First-principles data

| crystal | space group | experiment | theory | result |
|---|---|---|---|---|
| (0001) HfNbTe4 surface | P-3m1 | - | DFT-r2SCAN | adsorption energy of whole H2O in r2SCAN -0.10 eV |
| Sr4IrO6 | R-3c | - | DFT-r2SCAN | formation energy -2.50 eV/atom |
| Ca2RhZn6 | P-3m1 | - | DFT-r2SCAN | formation energy -0.34 eV/atom |
| Ag2CdGeTeS3 | Cm | - | the study of doping limits (r²SCAN+rVV10, against HSE06's band edges) | n-type doping limit below the conduction-band bottom 0.37 eV; p-type doping limit above the valence-band top 0.12 eV; lower doping limit 0.12 eV |
| Zn3TeS2 | Cc | - | DD-r²SCANH with spin-orbit coupling | calculated band gap 2.96 eV |
| kesterite AgCuZnSnSe4 | - | AgCuZnSnSe4 (alloy, I-4): band gap = 1.12 eV (film) | DFT-HSE06 | calculated least direct gap 0.97 eV; calculated band gap with spin-orbit coupling 0.89 eV |
| Pd5AuTe | P4/mmm | - | DFT-r2SCAN | formation energy -0.20 eV/atom |
| AgC3O3N2H3S | P21/c | - | DD-RSH-CAM with spin-orbit coupling | calculated band gap 7.25 eV |
| Li3LuCl6 | C2 | - | DFT-HSE06 | calculated least direct gap 6.91 eV; calculated band gap with spin-orbit coupling 6.80 eV |
| Cu2MgSiSe4 | Pmn2_1 | - | r²SCAN+rVV10 | density-of-states mass of the electrons 0.18 mₑ; density-of-states mass of the holes 1.18 mₑ; electrons' least distance to the next band, among the states near their edge 0.53 eV; electron mass in the lightest direction 0.17 mₑ; electron mass in the heaviest direction 0.20 mₑ; distance from the electrons' edge to the other spin's 0.00 eV |
| Mo3Cr22Ni50 | P1 | - | DFT-r2SCAN | bulk modulus 189 GPa |
| CaMgPb | Pnma | - | DFT-r2SCAN | bulk modulus 41 GPa |